DFT results

compound  space group  case  method  remark  result  experiment
MgIn2Se4  P-42m  -  mTASK  -  theoretical min. direct gap 2.573 eV  -
Na2LiPSe4  I-4  -  HSE06 hybrid DFT  -  cell parameter a 7.141 Å; unit-cell edge length c 7.830 Å; ρ_calc 3.325 g/cc; mean nearest-neighbor separation 2.463 Å  -
Hf3PtS2Se6  P2/m  +0.5% uniaxial strain along [010]  r2SCAN50  -  theoretical min. direct gap 3.170 eV  -
GaMn₂Ta  P4/mmm  -  DFT (PBEsol)  -  DOS within ~0.2 eV of E_F 0.630 states/eV per atom; mean magnitude of the group velocity on the Fermi surface 2.622 10⁵ m/s; DOS spin polarization near E_F -64.33 %; maximum spin magnetic moment on a single atom 1.291 μB  -
F₆FeLi  R-3  -  RS-DDH  -  maximum spin magnetic moment on a single atom 2.876 μB  -
Cu₂In₁₂LaSr  I4/mmm  -  PET-OMAD-S (machine-learned potential)  -  lowest optical phonon frequency at Γ (imaginary shown as negative) -26.73 cm-1  -
Ge₂HfSi₂Ti₃  Pm  -  PET-MAD-S 1.6 (machine-learned potential)  -  lowest optical phonon frequency at Γ (imaginary shown as negative) 111.3 cm-1  -
AuPSr  I-4m2  -  HISS  -  volume per atom 23 Å^3/atom  -
Cu₂Fe₂O₅S₂Sr₃  I4/mmm  biaxially strained by +1% in the (001) plane  DFT (PBEsol)  -  volume per atom 14 Å^3/atom  -
Cu2CoSn  F-43m  -  BEEF-vdW  -  volume per atom 14 Å^3/atom  -
YCoNi3Sn6  Cm  -2% biaxial strain in the (001) plane  r2SCAN meta-GGA  -  longest center-to-vertex distance in the Y coordination polyhedron 3.746 Å; strain perpendicular to the (001) plane 3.205 %  -
CrPd₆Pt  P4/mmm  -  DFT (PBEsol)  -  incompressibility 204 GPa  -
La4Ti3O12  R-3  +1.6% biaxial strain in the (0001) plane  HSE06 hybrid DFT  -  theoretical min. direct gap 4.384 eV  unstrained La4Ti3O12 (R-3): band gap 3.95 eV (powder, diffuse reflectance onset)
wurtzite ZnTe  P63mc  +2% uniaxial strain along [11-20]  AM05  -  electron effective mass m* 0.09 mₑ  unstrained ZnTe (F-43m): electron mass 0.13 m_e
C7H7ClO4  P-1  +4.5% biaxial strain in the (010) plane, other dimensions held  rVV10  doubtful: the cell isn't fully relaxed  harmonic mean of the directional hole effective masses 5.938 mₑ; ΔE vs. the undeformed cell 3.277 meV per atom; average in-plane stress (σ_xx + σ_yy)/2 (tensile > 0) 0.956 GPa  -
C₁₂H₁₄Cl₄N₄O₂Pt  P-1  external pressure of 6 GPa  r2SCAN+D3(BJ)  -  volume per atom 9 Å^3/atom  C12H14Cl4N4O2Pt (P-1) at ambient pressure: volume 11.25 Å³/atom (173 K, diffraction)
V5RhIn2  P-4m2  +1.5% shear strain between [100] and [001]  r2SCAN meta-GGA  -  theoretical energy gap 0.0 eV  -
LiBi  Pm-3m  -  TPSS  -  DOS within ~0.2 eV of E_F 0.345 states/eV per atom; mean magnitude of the group velocity on the Fermi surface 14.12 10⁵ m/s  -
lithium hydride (LiH)  Fm-3m  -  DFT (PBEsol)  doubtful  volume per atom 8 Å^3/atom  volume 8.45 Å³/atom (diffraction)
MoO₆Sr₃  C2/m  -  mBEEF  -  theoretical energy gap 2.7 eV  -
ZnSnO3  Amm2  -  DFT (PBEsol)  -  volume per atom 17 Å^3/atom  -
RuOCl2  Immm  -  r2SCAN+D3(BJ)  -  volume per atom 18 Å^3/atom  -
GeLiPdSc  P4₂22  -  DFT-LDA  doubtful: it includes the strain energy of another functional's geometry  formation enthalpy -0.5 eV/atom  -
C₂SeSnV₄  P-6m2  -  SevenNet-0 (machine-learned potential)  -  formation enthalpy -0.5 eV/atom  -